{"compound": "Ba4Sr6PdPt", "space_group": "Pmmn", "system": "superlattice with a 2 + 2 repeat", "method": "GGA-PBEsol", "atomic volume [A^3/atom]": 47.3}
{"compound": "ordered HfV2As0.5P0.5", "space_group": "C2/m", "system": "superlattice with a 2 + 2 repeat", "method": "PET-MAD-S 1.6 (machine-learned potential)", "atomic volume [A^3/atom]": 15.3}
{"compound": "ordered ZrTe0.5Se0.5", "space_group": "P2_1/c", "system": "superlattice with a 2 + 2 repeat", "method": "PET-OMAD-S (machine-learned potential)", "atomic volume [A^3/atom]": 21.9}
{"compound": "NbVFe", "space_group": "P4/mmm", "system": "superlattice with a 1 + 1 repeat", "method": "r²SCAN", "remark": "doubtful", "atomic volume [A^3/atom]": 14.5}
{"compound": "TiO", "space_group": "P-62m", "method": "GGA-PBEsol", "atomic volume [A^3/atom]": 10.1, "observed": "TiO (Fm-3m): volume 9.89 Å³/atom (diffraction)"}
{"compound": "InSn", "space_group": "P4/nmm", "system": "superlattice with a 4 + 4 repeat", "method": "PET-OMat-S (machine-learned potential)", "remark": "doubtful: it relaxed to a cell whose proportions differ from the given one's by over 8%", "atomic volume [A^3/atom]": 28.1}
{"compound": "Sr3Ca3Sn2O", "space_group": "P3m1", "system": "superlattice with a 1 + 1 repeat", "method": "r²SCAN", "atomic volume [A^3/atom]": 29.4}
{"compound": "cubic antiperovskite Ca3GeO", "space_group": "Pm-3m", "method": "MS1", "atomic volume [A^3/atom]": 21.6, "observed": "volume 21.14 Å³/atom (diffraction)"}
{"compound": "wurtzite-derived Mg2PN3", "method": "r²SCAN", "atomic volume [A^3/atom]": 10.7, "observed": "volume 10.87 Å³/atom (diffraction)"}
{"compound": "2H-tin(IV) sulfide", "method": "rVV10", "atomic volume [A^3/atom]": 23.6}
{"compound": "TiCuAu", "space_group": "P6/mmm", "system": "superlattice with a 2 + 2 repeat", "method": "PET-OMat-S (machine-learned potential)", "atomic volume [A^3/atom]": 15.5}
{"compound": "La2Ir3NiAs2P2", "space_group": "P-4m2", "system": "superlattice with a 1 + 1 repeat", "method": "GGA-PBEsol", "atomic volume [A^3/atom]": 17.3}
{"compound": "Sc2Te3", "space_group": "I41md", "method": "MS1", "atomic volume [A^3/atom]": 44.7, "observed": "Sc2Te3 (Fddd): volume 29.41 Å³/atom (298 K, diffraction)"}
{"compound": "RbCN", "space_group": "R3m", "method": "PBEsol+D3", "atomic volume [A^3/atom]": 20.2}
{"compound": "Hf4C3S", "space_group": "Cmmm", "method": "GGA-PBEsol", "atomic volume [A^3/atom]": 13.3}
{"compound": "CaRhGeN", "space_group": "P4/nmm", "method": "LDA", "atomic volume [A^3/atom]": 15.8}
{"compound": "wurtzite mercuric telluride", "method": "LDA", "atomic volume [A^3/atom]": 33.2, "observed": "HgTe (F-43m): volume 33.70 Å³/atom (diffraction)"}
{"compound": "Mg4RhNiAuAg", "space_group": "R-3m", "system": "superlattice with a 2 + 2 repeat", "method": "r²SCAN", "atomic volume [A^3/atom]": 15.9}
{"compound": "W2CoIr", "space_group": "Pmma", "system": "superlattice with a 2 + 2 repeat", "method": "r²SCAN", "atomic volume [A^3/atom]": 14.0}
{"compound": "AlB2-type TiB2", "space_group": "P6/mmm", "method": "AM05", "atomic volume [A^3/atom]": 8.4, "observed": "volume 8.59 Å³/atom (diffraction)"}
{"compound": "Ni3Pd3Cd2", "space_group": "P-3m1", "system": "2 + 2 superlattice", "method": "GGA-PBEsol", "atomic volume [A^3/atom]": 14.1}
{"compound": "HfTiAs", "space_group": "I4/mmm", "system": "superlattice with a 1 + 1 repeat", "method": "PET-OMAD-S (machine-learned potential)", "atomic volume [A^3/atom]": 17.6}
{"compound": "NaCl-type magnesium telluride", "method": "GGA-PBEsol", "remark": "doubtful: two programs disagree under PBEsol", "atomic volume [A^3/atom]": 25.7, "observed": "MgTe (P63mc): volume 32.42 Å³/atom (diffraction)"}
{"compound": "CaCdGa3", "space_group": "I-4m2", "method": "r²SCAN", "atomic volume [A^3/atom]": 20.9}
{"compound": "ordered Cs1.5Rb0.5Sn2BiSb", "space_group": "Pm", "system": "superlattice with a 2 + 2 repeat", "method": "r²SCAN", "atomic volume [A^3/atom]": 42.4}
{"compound": "Sr4BiSbBr2", "space_group": "P2/m", "system": "superlattice with a 1 + 1 repeat", "method": "PBEsol+D3", "atomic volume [A^3/atom]": 34.7}
{"compound": "Hf2CuPd", "space_group": "P4mm", "system": "1 + 1 superlattice", "method": "HSE06", "atomic volume [A^3/atom]": 17.6}
{"compound": "ordered Nb3Te0.5S0.5", "space_group": "F4_132", "system": "superlattice with a 2 + 2 repeat", "method": "PET-OMAD-S (machine-learned potential)", "atomic volume [A^3/atom]": 16.9}
{"compound": "Ag2ZnGeTe4", "space_group": "I-4", "method": "r²SCAN", "atomic volume [A^3/atom]": 30.5}
{"compound": "CaSn2Se3", "space_group": "P-3m1", "method": "HSE06", "atomic volume [A^3/atom]": 27.3}
{"compound": "Cs2CAs2", "space_group": "C2/m", "method": "HSE06", "atomic volume [A^3/atom]": 41.4}
{"compound": "ZrCl2Br2", "space_group": "P2/c", "method": "PET-MAD-S 1.6+D3(BJ) (machine-learned potential)", "atomic volume [A^3/atom]": 30.1}